Simulation summary

Q: What does MACE-MPA-0 (machine-learned potential) give for tetragonal Au$_{2}$MnSiSe$_{4}$ in I$\bar{4}$2m (remark: without LO-TO splitting)?
A: The highest phonon wavenumber at q = 0 (without LO–TO splitting) is 332 cm-1.

Q: What does HSE06 hybrid DFT give for cubic TiCoCuAl in F$\bar{4}$3m (remark: without LO-TO splitting)?
A: The highest phonon wavenumber at q = 0 (without LO–TO splitting) is 317 cm-1.

Q: What does SevenNet-l3i5 (machine-learned potential) give for trigonal Hf$_{3}$Ta$_{2}$NbN$_{6}$ in P3m1 (remark: without LO-TO splitting)?
A: The highest phonon wavenumber at q = 0 (without LO–TO splitting) is 696 cm-1.

Task: estimate the PET-MAD-S 1.6 (machine-learned potential) result for orthorhombic Sr$_{3}$Cd$_{2}$Sn$_{2}$ in Immm (remark: without LO-TO splitting).
Answer: highest phonon wavenumber at q = 0 (without LO–TO splitting) 162 cm-1

Task: estimate the PET-MAD-S 1.6 (machine-learned potential) result for orthorhombic BaPdSn$_{2}$ in Cmcm (remark: without LO-TO splitting).
Answer: highest phonon wavenumber at q = 0 (without LO–TO splitting) 157 cm-1

Q: What does SevenNet-l3i5+D3(BJ) (machine-learned potential) give for cubic strontium nitride fluoride (Sr$_{2}$NF) in Fd$\bar{3}$m (remark: without LO-TO splitting)?
A: The highest phonon wavenumber at q = 0 (without LO–TO splitting) is 418 cm-1.

Task: estimate the DFT-LDA result for Ag3SeH in Pm-3m (remark: without LO-TO splitting).
Answer: highest phonon wavenumber at q = 0 (without LO–TO splitting) 436 cm-1

Q: What does HSE06 hybrid DFT give for hexagonal TiPdSi in P$\bar{6}$2m (remark: without LO-TO splitting)?
A: The highest phonon wavenumber at q = 0 (without LO–TO splitting) is 376 cm-1.

Q: What does PET-OMat-S (machine-learned potential) give for tetragonal Cu$_{3}$SiTe$_{4}$ in I$\bar{4}$2m (remark: without LO-TO splitting)?
A: The highest phonon wavenumber at q = 0 (without LO–TO splitting) is 317 cm-1.

Task: estimate the rVV10 result for tetragonal V$_{5}$MoFe$_{4}$ in P4/mmm (remark: without LO-TO splitting).
Answer: highest phonon wavenumber at q = 0 (without LO–TO splitting) 322 cm-1

Q: What does DFT (PBEsol) give for orthorhombic RuAuNi$_{4}$Si$_{6}$ in Pmm2 (remark: without LO-TO splitting)?
A: The highest phonon wavenumber at q = 0 (without LO–TO splitting) is 430 cm-1.

Task: estimate the DFT (PBEsol) result for tetragonal RbKAs$_{6}$ in I422 (remark: without LO-TO splitting).
Answer: highest phonon wavenumber at q = 0 (without LO–TO splitting) 336 cm-1

Q: What does MACE-MPA-0 (machine-learned potential) give for TaMo2Si3C6 in P3m1 (remark: without LO-TO splitting)?
A: The highest phonon wavenumber at q = 0 (without LO–TO splitting) is 811 cm-1.

Q: What does PET-MAD-S 1.6+D3(BJ) (machine-learned potential) give for orthorhombic RbPaF$_{6}$ in Cmme (remark: without LO-TO splitting)?
A: The highest phonon wavenumber at q = 0 (without LO–TO splitting) is 562 cm-1.

Task: estimate the DFT-LDA result for tetragonal carbon dioxide (CO$_{2}$) in P4$_{2}$/mnm (at 0.5 GPa) (remark: without LO-TO splitting).
Answer: highest phonon wavenumber at q = 0 (without LO–TO splitting) 2390 cm-1
Measurements on CO2 (alpha-CO2 (cubic), Pa-3) find a highest zone-centre phonon of 2344 cm⁻¹ (film, 65 K, infrared transmission spectroscopy).

Task: estimate the DFT (PBEsol) result for orthorhombic TiWMoCo$_{5}$ in Amm2 (remark: without LO-TO splitting).
Answer: highest phonon wavenumber at q = 0 (without LO–TO splitting) 283 cm-1

Q: What does MACE-MPA-0 (machine-learned potential) give for Au6In5 in C2/m (remark: without LO-TO splitting)?
A: The highest phonon wavenumber at q = 0 (without LO–TO splitting) is 157 cm-1.

Q: What does HSE06 hybrid DFT give for trigonal Mo$_{2}$TiSiC$_{4}$ in P3m1 (remark: without LO-TO splitting)?
A: The highest phonon wavenumber at q = 0 (without LO–TO splitting) is 733 cm-1.

Q: What does MACE-MPA-0 (machine-learned potential) give for NbMoTi2O8 in C222 (remark: without LO-TO splitting)?
A: The highest phonon wavenumber at q = 0 (without LO–TO splitting) is 778 cm-1.

Q: What does PET-OMat-S (machine-learned potential) give for tetragonal Ta$_{2}$Ir$_{12}$AlGa in I4/mmm (remark: without LO-TO splitting)?
A: The highest phonon wavenumber at q = 0 (without LO–TO splitting) is 264 cm-1.

Task: estimate the EAM (force field) result for hexagonal NiAgPd$_{3}$Al in P$\bar{6}$m2 (remark: without LO-TO splitting).
Answer: highest phonon wavenumber at q = 0 (without LO–TO splitting) 266 cm-1

Q: What does DFT (PBEsol) give for Hf4TaC5 in I4/m (remark: without LO-TO splitting)?
A: The highest phonon wavenumber at q = 0 (without LO–TO splitting) is 645 cm-1.

Task: estimate the PET-MAD-S 1.6 (machine-learned potential) result for trigonal In$_{4}$P in P$\bar{3}$m1 (remark: without LO-TO splitting).
Answer: highest phonon wavenumber at q = 0 (without LO–TO splitting) 190 cm-1

Task: estimate the r2SCAN+D3(BJ) result for triclinic C$_{14}$H$_{12}$F$_{12}$I$_{2}$N$_{2}$ in P$\bar{1}$ (at 2 GPa) (remark: without LO-TO splitting).
Answer: highest phonon wavenumber at q = 0 (without LO–TO splitting) 3158 cm-1